{"compound": "InO3Sc", "space_group": "Pm-3m", "method": "DFT-PBE", "lowest ω_opt(Γ) (< 0 if imaginary) [cm^-1]": -298.5}
{"compound": "Y2BiO2", "space_group": "I4/mmm", "method": "DFT (LDA)", "average volume per atom [Å^3/atom]": 19}
{"compound": "rutile germanium(IV) oxide", "method": "DFT (LDA)", "lowest ω_opt(Γ) (< 0 if imaginary) [cm^-1]": 153.6, "direction-averaged optical dielectric constant": 4.269, "n_avg (long-wavelength limit, mean over directions)": 2.066, "measured": "electronic permittivity = 4.1 (in the basal plane), refractive index = 2.016 (crystalline, 6-coordinated Ge, at 589 nm, mean over crystal directions if anisotropic)"}
{"compound": "BeMnV", "space_group": "Ama2", "system": "+0.5% biaxial strain in the (001) plane", "method": "DFT-PBEsol", "electronic DOS in a window of about ±0.4 eV centered on the Fermi energy [states/eV per atom]": 0.853, "strain energy [meV per atom]": 0.635, "direction-averaged in-plane stress σ_ip (positive for tension) [GPa]": 2.041}
{"compound": "orthorhombic zinc germanium dinitride", "system": "+3% biaxial strain in the (001) plane", "method": "DFT-PBEsol", "direction-averaged hole mass m_h (harmonic mean) [m₀]": 0.379, "strain energy [meV per atom]": 22.81, "direction-averaged in-plane stress σ_ip (positive for tension) [GPa]": 10.60}
{"compound": "alpha-lead(II) orthovanadate", "space_group": "C2", "method": "DFT-PBE", "average volume per atom [Å^3/atom]": 16, "measured": "Pb3V2O8 (R-3m): volume = 16.27 Å³/atom (diffraction)"}
{"compound": "CSi2", "space_group": "P-3m1", "method": "GFN1-xTB (tight binding)", "bulk modulus B_0 [GPa]": 129}
{"compound": "Sb2Se3", "system": "sheet", "method": "HSE06@PBE", "E_vac − E_CBM [eV]": 4.3}
{"compound": "AsPb2Pd3", "space_group": "R-3m", "method": "PET-MAD-S 1.6 (machine-learned potential)", "average volume per atom [Å^3/atom]": 19, "measured": "AsPb2Pd3 (Cmc21): volume = 19.69 Å³/atom (diffraction)"}
{"compound": "Ag3Au3Bi2", "space_group": "Pmm2", "method": "DFT-PBEsol", "theoretical E_g [eV]": 0.0}
{"compound": "HfZrSn2S8", "space_group": "Pm", "system": "+2% biaxial strain in the (001) plane", "method": "r2SCAN+D3(BJ)", "direction-averaged hole mass m_h (harmonic mean) [m₀]": 0.665}
{"compound": "vacancy-ordered double perovskite Rb2PtBr6", "space_group": "Fm-3m", "method": "DFT-PBE", "lowest ω_opt(Γ) (< 0 if imaginary) [cm^-1]": 15.27, "extraordinary minus ordinary refractive index": 0.000}